DFT results

| crystal | symmetry | case | functional | remark | result | expt. |
|---|---|---|---|---|---|---|
| CuPt-ordered InAs0.5Sb0.5 | - | (10-10) biaxial strain, ε = -1% | DFT-PBE | doubtful | DOS near E_F (about ±0.2 eV) 0.028 states/eV per atom | - |
| K2TaNbO6 | R3m | - | DFT (LDA) | - | calculated direct band gap 1.843 eV | - |
| ordered Hf0.5Zr0.25Ti0.25O2 | P-42m | +1.5% biaxial strain in (001), no Poisson relaxation | DFT-PBEsol | - | min. optical phonon freq. at Γ (imag. as negative) 92.25 cm-1 | - |
| Ti4Al2CN | P-3m1 | -3.6% biaxial strain in the (10-10) plane, other dimensions held | revPBE | - | DOS near E_F (about ±0.2 eV) 0.425 states/eV per atom | - |
| NiSb | P63/mmc | on the lattice of PdSb | PW91 | - | DOS near E_F (about ±0.2 eV) 0.645 states/eV per atom; average Fermi velocity 5.534 10⁵ m/s; max. atomic spin moment m_s 0.000 μ_B | - |
| Sn9Si7 | Cm | +1.2% biaxial strain in the (001) plane | DFT-r2SCAN | doubtful: the gap is so narrow that the bands may be crossed or inverted | calculated band gap 0.1 eV | - |
| AgCuGa2Se4 | I-4 | (001) biaxial strain, ε = -2% | DFT-PBE | - | calculated direct band gap 0.204 eV | - |
| ordered Hf0.75Ti0.25O2 | I-42m | - | DFT-PBEsol | - | min. optical phonon freq. at Γ (imag. as negative) 68.89 cm-1; relative permittivity ε_r (electronic contribution, averaged over directions) 5.469; polarization-averaged long-wavelength refractive index 2.338; Δn (n_e − n_o) -0.132 | - |
| body-centered cubic molybdenum | - | - | DFT-PBEsol | doubtful | polycrystalline shear wave velocity 3.497 km/s; Debye temperature (elastic) 468.1 K | transverse speed of sound = 3.4 km/s (293 K), Debye temperature = 460 K (bcc) |
| Ba4ScNbSe8 | C2/m | - | PET-MAD-S 1.6 (machine-learned potential) | - | polycrystalline shear modulus in the Voigt-Reuss-Hill approximation 24.36 GPa; polycrystalline Young's modulus (Hill) 62.31 GPa | - |
| 10H-zinc(II) sulfide | - | - | DFT-PBEsol | - | formation energy from the elements -0.8 eV atom⁻¹ | ZnS (phase not stated): formation enthalpy = -202.9 kJ/mol (298 K) |
| TaSi3C4 | Cm | - | DFT-r2SCAN | - | avg. NN distance at the Ta site (2 neighbors) 2.396 angstrom | - |
| Sc2GaN3 | I4/mmm | - | DFT (LDA) | - | average volume per atom 10 Å³/atom | - |
| Na2BiSbO6 | R3 | (0001) biaxial strain, ε = -1% | DFT-PBE | - | strain energy 2.307 meV per atom; average in-plane stress (tensile positive) -2.364 GPa | - |
| Cd2HgTe3 | P3m1 | [1-100]–[11-20] shear strain: +0.75% | DFT-PBEsol | - | calculated band gap 0.0 eV | - |
| ordered LiTa0.5Nb0.5O3 | R-3 | (11-20) biaxial strain, ε = -4.5% | DFT-PBE | - | strain energy 49.26 meV per atom; average in-plane stress (tensile positive) -16.66 GPa | - |
| CuPt-ordered In0.5Ga0.5Sb | R3m | pressurized to 4 GPa | B3LYP | - | calculated direct band gap 0.712 eV | In0.5Ga0.5Sb (alloy, F-43m) at ambient pressure: band gap = 0.34 eV |
| PbHgZn2Te4 | Cm | - | DFT-PBE | - | average volume per atom 34 Å³/atom | - |
| ordered In0.5Ga0.5S0.25Se0.75 | P3m1 | - | DFT-HSE06 | - | calculated direct band gap 1.228 eV | - |
| SnCuO2 | - | sheet, uniaxially strained by -1.6% along a shortest lattice vector | DFT-PBE | - | strain energy 1.698 meV per atom; uniaxial membrane stress (negative in compression) -0.893 N/m | - |
| bcc elemental iron | Im-3m | - | AM05 | - | average volume per atom 11 Å³/atom | volume = 11.70 Å³/atom (8 K, diffraction) |
| Al3PAsSb | P3m1 | constrained to the Ga3PAsSb lattice | MACE-MPA-0 (machine-learned potential) | - | polycrystalline shear modulus in the Voigt-Reuss-Hill approximation 30.78 GPa; polycrystalline Young's modulus (Hill) 79.74 GPa; elastic stiffness coefficient c11 110.5 GPa; elastic stiffness coefficient c12 42.74 GPa; elastic stiffness coefficient c13 38.91 GPa; elastic stiffness coefficient c33 122.2 GPa | - |
| spinel dicobalt titanate | Fd-3m | - | PET-OMat-S (machine-learned potential) | - | min. optical phonon freq. at Γ (imag. as negative) 135.2 cm-1 | - |
| SrAl2TiO6 | P4/mmm | - | DFT-PBEsol | - | electron effective mass m* 0.88 m_e | - |
| CaCuGeSe3 | P-6 | - | DFT-PBE | - | formation energy from the elements -0.5 eV atom⁻¹ | - |
| SnGe11 | P3m1 | - | PET-MAD-S 1.6 (machine-learned potential) | - | elastic stiffness coefficient c44 28.69 GPa | - |
| W2Mo5CrN8 | Pm | uniaxial strain ε = -2% along [010] | DFT-PBE | - | calculated band gap 0.0 eV | - |
| Ge3C | R3m | pressurized to 8 GPa | GFN1-xTB (tight binding) | - | average volume per atom 17 Å³/atom | - |
| ScTaO4 | P-4m2 | at 1.5 GPa | DFT-PBEsol | - | relative volume change -0.751 % | - |
| rhodochrosite (manganese(II) carbonate) | R-3c | (0001) biaxial strain, ε = -3% | DFT-PBE | - | calculated band gap 2.3 eV | - |
| Y3Sc2InN6 | Pm | - | PET-MAD-S 1.6+D3(BJ) (machine-learned potential) | - | formation energy from the elements -1.8 eV atom⁻¹ | - |
| Ti4AlC2Bi | P-6m2 | - | DFT-PBEsol | - | DOS near E_F (about ±0.2 eV) 0.440 states/eV per atom | - |